{"formula": "Ti2WRh3", "sg": "P4/mmm, no. 123", "xc": "r2SCAN+SOC", "density of electronic states g(E) within roughly 0.2 eV on either side of the Fermi level [states/eV per atom]": 0.846}
{"formula": "InAl2P2As", "sg": "I-4m2, no. 119", "xc": "HSE03", "calculated band-gap energy [eV]": 2.02}
{"formula": "CdRhNiTl", "sg": "F-43m, no. 216", "xc": "HSE06", "remark": "without LO-TO splitting", "ω_max(Γ) [cm^-1]": 173}
{"formula": "IrPt2Al2", "sg": "P-3m1, no. 164", "case": "pressure: 10 GPa", "xc": "r²SCAN", "unit-cell parameter a [angstrom]": 4.049, "lattice parameter c [angstrom]": 5.090, "volumetric mass density [g/cm^3]": 14.62, "average nearest-neighbor distance [angstrom]": 2.479, "shortest Al nearest-neighbour distance [angstrom]": 2.472, "maximum first-shell Al–neighbour separation r_max [angstrom]": 2.948}
{"formula": "Na2HgSiS2Se2", "sg": "C2, no. 5", "xc": "GGA-PBEsol", "formation energy per atom [eV/atom]": -0.72}
{"formula": "Hf2ZrTi3N6", "sg": "C2/m, no. 12", "xc": "HSE06", "cell volume per atom [Å³ per atom]": 10.5}
{"formula": "Ga3AlN4", "sg": "Amm2, no. 38", "case": "-1.5% uniaxial deformation along [001]", "xc": "r²SCAN", "strain energy per atom [meV per atom]": 1.430, "uniaxial stress σ (positive in tension) [GPa]": -2.560}
{"formula": "HfS", "sg": "P63/mmc, no. 194", "case": "using the TiS cell parameters", "xc": "GGA-PBEsol", "electrical resistivity at 300 K [μΩ-cm]": 19.3}
{"formula": "K2Au2I3Cl", "sg": "Cm, no. 8", "xc": "GGA-PBEsol", "volumetric mass density [g/cm^3]": 3.747, "average nearest-neighbor distance [angstrom]": 2.631, "unit-cell parameter a [angstrom]": 15.74, "cell parameter along the b axis [angstrom]": 5.478, "lattice parameter c [angstrom]": 9.289, "β (conventional cell) [degrees]": 100.5}
{"formula": "MgHfAg2", "sg": "Fm-3m", "xc": "PET-OMAD-S (machine-learned potential)", "cell volume per atom [Å³ per atom]": 18.2}
{"formula": "Al4BNP4", "sg": "R3m, no. 160", "xc": "LDA", "formation energy per atom [eV/atom]": -0.53}
{"formula": "Cu2GeTe3", "sg": "Imm2, no. 44", "case": "under uniaxial strain of -2.25% in the [001] direction, other dimensions fixed", "xc": "HSE06", "density of electronic states g(E) within roughly 0.2 eV on either side of the Fermi level [states/eV per atom]": 0.064}
{"formula": "Cd2HgZn3Se6", "sg": "P3m1, no. 156", "xc": "PET-OMat-S (machine-learned potential)", "cell volume per atom [Å³ per atom]": 26.8}
{"formula": "Ba2RuInO6", "sg": "Fm-3m, no. 225", "xc": "HSE06", "remark": "not the ground state", "calculated band-gap energy [eV]": 2.41}
{"formula": "Pb2SSe", "sg": "C2/m", "case": "-3% biaxial strain in the (001) plane", "xc": "GGA-PBEsol", "cell volume per atom [Å³ per atom]": 26.0}
{"formula": "NaAg3ZrTe4", "sg": "P-43m, no. 215", "xc": "HSE06", "remark": "without LO-TO splitting", "ω_max(Γ) [cm^-1]": 233}
{"formula": "MgSnS3", "sg": "Pnma, no. 62", "xc": "r²SCAN", "remark": "without LO-TO splitting", "ω_max(Γ) [cm^-1]": 368}
{"formula": "RhGeO4", "sg": "Cmmm, no. 65", "xc": "MACE-MPA-0 (machine-learned potential)", "lowest zone-center optical phonon frequency (negative if imaginary) [cm^-1]": 77.70}
{"formula": "TaWN2", "sg": "P-6, no. 174", "xc": "PET-OMat-S (machine-learned potential)", "formation energy per atom [eV/atom]": -0.77}
{"formula": "CsAgAlF6", "sg": "C2, no. 5", "case": "using the RbAgAlF6 cell parameters", "xc": "SevenNet-l3i5 (machine-learned potential)", "remark": "doubtful", "lowest zone-center optical phonon frequency (negative if imaginary) [cm^-1]": 45.53}
{"formula": "InCl2I", "sg": "C2/m, no. 12", "xc": "r2SCAN+D3(BJ)", "calculated minimum vertical band gap [eV]": 2.986}
{"formula": "IrGe2", "sg": "Fm-3m, no. 225", "xc": "LDA", "remark": "doubtful", "average vF [10⁵ m/s]": 7.457}
{"formula": "Ba3CaTe4", "sg": "Cmmm", "case": "+1% biaxial strain in the (001) plane", "xc": "mBEEF", "cell volume per atom [Å³ per atom]": 42.4}
{"formula": "rhombohedral KNbO3", "xc": "AM05", "cell volume per atom [Å³ per atom]": 12.9, "lab value": "KNbO3 (P4mm): volume 12.98 Å³/atom (diffraction)"}